{"formula": "C16H12CoN2O4", "sg": "Cc", "xc": "r2SCAN+rVV10 shifted to the HSE06 gap", "long-wavelength refractive index": 1.78, "electronic dielectric constant": 3.18, "refractive index n (λ = 589 nm)": 1.85, "birefringence in the long-wavelength limit": 0.317, "Δn(589 nm)": 0.368, "Abbe's number": 12}
{"formula": "K6AuCl5", "sg": "C2/m", "xc": "r2SCAN+rVV10 shifted to the HSE06 gap", "long-wavelength refractive index": 1.67, "electronic dielectric constant": 2.79, "refractive index n (λ = 589 nm)": 1.71, "birefringence in the long-wavelength limit": 0.001, "Δn(589 nm)": 0.001, "Abbe's number": 23}
{"formula": "Na3POSe3", "sg": "Cmc21", "xc": "r2SCAN shifted to the HSE06 gap", "long-wavelength refractive index": 2.03, "electronic dielectric constant": 4.14, "refractive index n (λ = 589 nm)": 2.13, "birefringence in the long-wavelength limit": 0.212, "Δn(589 nm)": 0.263, "Abbe's number": 14}
{"formula": "M-neodymium orthotantalate", "lab value": "electronic permittivity 4.57 (M-type fergusonite, I2/a, ceramic, 300 K, infrared reflectivity fit)", "xc": "r2SCAN shifted to the HSE06 gap", "long-wavelength refractive index": 2.03, "electronic dielectric constant": 4.13, "refractive index n (λ = 589 nm)": 2.07, "birefringence in the long-wavelength limit": 0.077, "Δn(589 nm)": 0.083, "Abbe's number": 43}
{"formula": "Rb3TbAc2Se6", "sg": "C2/m", "xc": "r2SCAN+rVV10 shifted to the HSE06 gap", "long-wavelength refractive index": 2.19, "electronic dielectric constant": 4.79, "refractive index n (λ = 589 nm)": 2.31, "birefringence in the long-wavelength limit": 0.099, "Δn(589 nm)": 0.130, "Abbe's number": 12}
{"formula": "AgZnPO4", "sg": "P21/c", "xc": "r2SCAN shifted to the HSE06 gap", "long-wavelength refractive index": 1.69, "electronic dielectric constant": 2.84, "refractive index n (λ = 589 nm)": 1.71, "birefringence in the long-wavelength limit": 0.004, "Δn(589 nm)": 0.005, "Abbe's number": 48}
{"formula": "MgMo3S4", "sg": "P-1", "xc": "r2SCAN shifted to the HSE06 gap", "long-wavelength refractive index": 3.49, "electronic dielectric constant": 12.2, "refractive index n (λ = 589 nm)": 4.40, "birefringence in the long-wavelength limit": 0.181, "Δn(589 nm)": 0.611, "photon energy at which the direct absorption coefficient reaches 1 μm⁻¹ [eV]": 2.08}
{"formula": "LiGdSeS", "sg": "R3m", "xc": "r2SCAN shifted to the HSE06 gap", "long-wavelength refractive index": 2.44, "electronic dielectric constant": 5.94, "refractive index n (λ = 589 nm)": 2.61, "birefringence in the long-wavelength limit": 0.109, "Δn(589 nm)": 0.143, "photon energy at which the direct absorption coefficient reaches 1 μm⁻¹ [eV]": 3.25}
{"formula": "Cd4OF6", "sg": "P4_2/nmc", "xc": "r2SCAN shifted to the HSE06 gap", "long-wavelength refractive index": 1.66, "electronic dielectric constant": 2.77, "refractive index n (λ = 589 nm)": 1.69, "birefringence in the long-wavelength limit": 0.009, "Δn(589 nm)": 0.011, "Abbe's number": 36}
{"formula": "Na5IO4Cl2", "sg": "Amm2", "xc": "r2SCAN shifted to the HSE06 gap", "long-wavelength refractive index": 1.61, "electronic dielectric constant": 2.59, "refractive index n (λ = 589 nm)": 1.64, "birefringence in the long-wavelength limit": 0.126, "Δn(589 nm)": 0.141, "Abbe's number": 32}
{"formula": "Hf3GeO8", "sg": "P-43m", "xc": "r2SCAN shifted to the HSE06 gap", "long-wavelength refractive index": 2.06, "electronic dielectric constant": 4.24, "refractive index n (λ = 589 nm)": 2.09, "Abbe's number": 52, "photon energy at which the direct absorption coefficient reaches 1 μm⁻¹ [eV]": 6.16, "calculated offset of the absorption onset above the band gap [eV]": 0.06}
{"formula": "Bi12GeO20", "sg": "I23", "lab value": "refractive index 2.55 (body-centred cubic, at 510 nm, 298 K)", "xc": "r2SCAN shifted to the HSE06 gap", "long-wavelength refractive index": 2.32, "electronic dielectric constant": 5.39, "refractive index n (λ = 589 nm)": 2.42, "Abbe's number": 19, "photon energy at which the direct absorption coefficient reaches 1 μm⁻¹ [eV]": 3.98, "calculated offset of the absorption onset above the band gap [eV]": 0.36}